{"formula": "U3O6F", "sg": "No. 2", "xc": "DFT-r2SCAN", "computed VBM–CBM gap [eV]": 0.06}
{"formula": "actinium nickel cobalt oxide (Ac2NiCoO6)", "sg": "No. 164", "xc": "r²SCAN+U", "computed VBM–CBM gap [eV]": 0.56}
{"formula": "tetragonal BiOBr", "xc": "HSE06 with spin-orbit coupling", "computed VBM–CBM gap [eV]": 2.69, "experiment": "optical gap = 2.64 eV (powder, indirect, diffuse reflectance Tauc plot)"}
{"formula": "calcium aluminum phosphide (CaAl2P2)", "sg": "No. 166", "xc": "DFT-HSE06", "computed VBM–CBM gap [eV]": 0.83}
{"formula": "rubidium sodium thallium fluoride (Rb2NaTlF6)", "sg": "No. 225", "xc": "DD-r²SCANH with spin-orbit coupling", "computed VBM–CBM gap [eV]": 9.14}
{"formula": "cesium cadmium antimonide (CsCdSb)", "sg": "No. 194", "xc": "r²SCAN+rVV10", "computed VBM–CBM gap [eV]": 0.47}
{"formula": "rubidium copper gold selenide (Rb2CuAuSe4)", "sg": "No. 136", "xc": "DFT-r2SCAN", "computed VBM–CBM gap [eV]": 0.93}
{"formula": "Tl4OF2", "sg": "I-42d", "xc": "DFT-HSE06", "computed VBM–CBM gap [eV]": 1.80}
{"formula": "iron fluoride (Fe3F10)", "sg": "No. 2", "xc": "DFT-PBE", "computed VBM–CBM gap [eV]": 0.78}
{"formula": "HgBrCl", "sg": "No. 62", "xc": "DD-r²SCANH with spin-orbit coupling", "computed VBM–CBM gap [eV]": 4.42}
{"formula": "manganese iron selenide (MnFe2Se4)", "sg": "No. 16", "xc": "DFT-r2SCAN", "computed VBM–CBM gap [eV]": 0.81}
{"formula": "potassium titanium arsenide (KTi4As5)", "sg": "No. 187", "xc": "DFT-r2SCAN", "computed VBM–CBM gap [eV]": 0.00}
{"formula": "Zn2Sn2AsP3", "sg": "No. 156", "xc": "DFT-HSE06", "computed VBM–CBM gap [eV]": 0.36}
{"formula": "Au2SiS4", "sg": "No. 13", "xc": "DFT-HSE06", "computed VBM–CBM gap [eV]": 1.45}
{"formula": "Sr2SiS4", "sg": "P21", "xc": "DFT-r2SCAN", "computed VBM–CBM gap [eV]": 3.31, "experiment": "Sr2SiS4 (P21/m): optical gap = 4.35 eV (roughly, the onset of absorption, at an unstated temperature, by diffuse reflectance, on a powder)"}
{"formula": "W2Be2C3", "sg": "P-6m2", "xc": "DFT-r2SCAN", "computed VBM–CBM gap [eV]": 0.00}
{"formula": "copper iron hafnium sulfide (Cu2FeHfS4)", "sg": "No. 7", "xc": "DFT-r2SCAN", "computed VBM–CBM gap [eV]": 0.00}
{"formula": "cesium titanium niobium oxide (CsTiNbO5)", "sg": "No. 62", "xc": "r²SCAN+rVV10", "computed VBM–CBM gap [eV]": 3.25}
{"formula": "calcium carbide (CaC2)", "sg": "No. 152", "xc": "DFT-HSE06", "computed VBM–CBM gap [eV]": 4.46}
{"formula": "strontium lutetium protactinium oxide (Sr2LuPaO6)", "sg": "No. 14", "xc": "DFT-r2SCAN", "computed VBM–CBM gap [eV]": 3.65}
{"formula": "LaBi2O4I", "sg": "No. 99", "xc": "G0W0 with spin-orbit coupling", "computed VBM–CBM gap [eV]": 2.18}
{"formula": "TlOF", "sg": "No. 15", "xc": "DFT-r2SCAN", "computed VBM–CBM gap [eV]": 0.96}
{"formula": "thallium copper niobium sulfide (TlCu2NbS4)", "sg": "No. 40", "xc": "DFT-HSE06", "computed VBM–CBM gap [eV]": 2.35}
{"formula": "CsIrO4", "sg": "C2/c", "xc": "DFT-HSE06", "computed VBM–CBM gap [eV]": 1.85}
{"formula": "Sb2SiO5", "sg": "Cmc21", "xc": "DFT-HSE06", "computed VBM–CBM gap [eV]": 4.28}
{"formula": "gallium tantalum fluoride (GaTaF6)", "sg": "No. 146", "case": "no spin", "xc": "DFT-r2SCAN", "computed VBM–CBM gap [eV]": 4.35}
{"formula": "lithium barium sulfide (Li2BaS2)", "sg": "No. 164", "xc": "DFT-HSE06", "computed VBM–CBM gap [eV]": 3.70}
{"formula": "rubidium gold rhodium chloride (Rb2AuRhCl6)", "sg": "No. 225", "xc": "HSEsol", "computed VBM–CBM gap [eV]": 1.06}
{"formula": "Ba2Cu(PO4)2", "sg": "No. 12", "xc": "DFT-r2SCAN", "computed VBM–CBM gap [eV]": 1.89}
{"formula": "cesium barium antimonide (CsBaSb)", "sg": "No. 129", "xc": "DFT-HSE06", "computed VBM–CBM gap [eV]": 1.57}
{"formula": "EuSiH2", "sg": "Pnma", "xc": "DFT-HSE06", "computed VBM–CBM gap [eV]": 0.00}
{"formula": "lithium gallium telluride (Li2Ga2Te3)", "sg": "No. 12", "xc": "DFT-HSE06", "computed VBM–CBM gap [eV]": 1.46}